According to r²SCAN, AgCuSe2 (P21/c) has a reflectance at 589 nm of 49.48 %, a real part of the complex refractive index at 589 nm of 1.729, an extinction coefficient k at 589 nm of 2.499, a real part of the complex refractive index at 193 nm of 1.643 and an extinction coefficient k at 193 nm of 1.799. At the LDA level, CaIn (Pm-3m) shows a computed energy band gap of 0.00 eV. According to PET-MAD-S 1.6+D3(BJ) (machine-learned potential), CuBGe4N4 (P-43m) has a heat of formation of 1.30 eV per atom. According to LDA, Mn2IrNi3Ga2 (P-4m2) (remark: without LO-TO splitting) has a maximum zone-center phonon frequency (no LO-TO splitting) of 282 1/cm. According to SCAN+rVV10, LaPdPb (P-6m2) has a heat of formation of -0.91 eV per atom. According to DD-RSH-CAM, Mg2GaAl3O8 (R3m) (-1.2% biaxial strain parallel to (10-10)) has a computed energy band gap of 7.70 eV. At the HSE06 level, FePd8Cu2 (C2/m) (-1% biaxial strain parallel to (001)) shows a density of states within about 0.4 eV of the Fermi energy of 0.387 states/eV per atom, a spin polarisation in the vicinity of the Fermi level of -46.76 % and a maximum local spin moment of 3.862 Bohr magnetons. According to vdW-DF-cx, MoIr8 (I4/mmm) has a density of states within about 0.2 eV of the Fermi energy of 0.782 states/eV per atom. At the optB88-vdW level, Ni2Te (Cmcm) (at the lattice parameters of Ni2Se) shows a density of states within about 0.2 eV of the Fermi energy of 0.961 states/eV per atom. In the lab, C15H15N3O2 (P-1) at ambient pressure shows a volume of 9.46 Å³/atom (120 K, diffraction). At the rVV10 level, C15H15N3O2 (P-1) (under 1 GPa) shows a volume of 8.5 Å³/atom. At the RPA@r2SCAN level, PSO (I4/mmm) shows a heat of formation of -0.14 eV per atom. At the r²SCAN level, In7N2P5 (I-4m2) shows a reflectance at 589 nm of 29.55 %, a real part of the complex refractive index at 589 nm of 3.231, a real part of the complex refractive index at 193 nm of 1.631 and an extinction coefficient k at 193 nm of 2.478. According to optB88-vdW, YInOS2 (P4/nmm) has a mh* (harmonic average over directions) of 0.666 m₀. According to r2SCAN+D3(BJ), AlSiTe3 (C2/m) has an electron band mass of 0.45 m₀. At the HSE06 level, BaPb3S4 (Cmmm) shows a computed energy band gap of 1.42 eV. At the WC level, Hf3NbFe4 (P4/mmm) shows a computed energy band gap of 0.00 eV. According to HSE06, SrLa3Mg4 (I4/mmm) (remark: doubtful: it includes the strain energy of another functional's geometry) has a heat of formation of -0.12 eV per atom. At the SevenNet-0 (machine-learned potential) level, ZrTiGe2O8 (I-4) (+2.4% biaxial strain in the (001) plane) shows a volume of 10.5 Å³/atom. At the HSE06 level, HfTi2GeO8 (Cmmm) shows a computed energy band gap of 3.45 eV. According to LDA, InGaAl5P7 (R3m) (remark: doubtful: it includes the strain energy of another functional's geometry) has a heat of formation of -0.53 eV per atom. At the r²SCAN level, V2Sn (I4/mmm) shows a length of lattice vector a of 3.257 Å, a unit-cell parameter c of 8.882 Å, a mass per unit volume of 7.774 g cm⁻³ and an avg. NN distance rNN of 2.644 Å. At the r²SCAN level, CdPbMg2O4 (Pmm2) (remark: doubtful: it includes the strain energy of another functional's geometry) shows a heat of formation of -1.76 eV per atom. According to OFR2, HfTi2Ga4 (Immm) has a density of states within about 0.2 eV of the Fermi energy of 0.477 states/eV per atom. At the vdW-DF3-opt2 level, C7H5NS5 (P-1) shows a computed energy band gap of 0.97 eV. At the PBEsol level, CaCuO2 (Cmmm) (+0.5% uniaxial strain along [001]) shows a density of states within about 0.2 eV of the Fermi energy of 0.271 states/eV per atom, an E_strain of 0.162 meV/atom and a uniaxial stress (+ tensile, − compressive) of 0.921 GPa. According to SevenNet-0 (machine-learned potential), CdIn2SiO6 (R-3) has a volume of 11.9 Å³/atom. In the lab, NiMn (Pm-3m) shows a volume of 13.23 Å³/atom (diffraction). According to MEAM (force field), B2 NiMn has a volume of 11.7 Å³/atom. At the MS2 level, CaGeBr6 (Fm-3m) shows an electron band mass of 0.29 m₀. At the HSE06 level, Ta2Co2AlBi (I-42d) shows a volume of 16.7 Å³/atom. At the PBEsol level, Sn6SiGe3 (Imm2) (under 1 GPa) shows a density of states within about 0.2 eV of the Fermi energy of 0.107 states/eV per atom. According to r²SCAN, SrCdCr2O8 (I-4m2) has a computed energy band gap of 2.66 eV. At the PET-MAD-S 1.6 (machine-learned potential) level, BaSrMgH6 (P3m1) shows a volume of 13.1 Å³/atom.